DFT results

ordered NbW₀.₂₅Mo₀.₇₅ in #123; HSE06; computed E_gap: 0.00 eV
ZnHg4SSe4 in Imm2, on the lattice of ZnCd4SSe4; LDA; computed E_gap: 0.00 eV
BPt₂ in #194, +1.5% biaxial strain in the (0001) plane; HSE06; computed E_gap: 0.00 eV
2H-NbS₂ in #194, +6.75% shear strain between [1-100] and [0001]; HSE06+D3(BJ); computed E_gap: 0.00 eV; vs measured: unstrained NbS2 (P63/mmc): band gap 0 eV (a metal, no gap)
Li3Al in Fm-3m; HSE06; computed E_gap: 0.00 eV
HgMgSe2 in P3m1; r²SCAN; computed E_gap: 0.51 eV
In2Ga2AsP2Sb in P2, -1% biaxial strain in the (100) plane; HISS; computed E_gap: 1.04 eV
S₂Se₂Sn₃Te₂ in #156; HSE06; computed E_gap: 0.00 eV
Be₂Ta in #191, on the lattice of Be2Zr; HSE06; computed E_gap: 0.00 eV
Ni₂PbPt in #119; HSE06; computed E_gap: 0.00 eV
ordered Mg₀.₅Zn₀.₅Se in #160, at 1.5 GPa; DD-r2SCANH; computed E_gap: 3.37 eV
Br₅ClGe₂Sr in #8; r2SCAN+rVV10; computed E_gap: 2.73 eV
NbO₃Tl in #99; HSE06; computed E_gap: 3.02 eV
BaF₆Pb in #148; HSE06; computed E_gap: 5.35 eV
Mg6Al2N in Fm-3m, on the lattice of Mg6Ga2N; r²SCAN; computed E_gap: 0.00 eV
Co₂CuZr₂ in #71; AM05; computed E_gap: 0.00 eV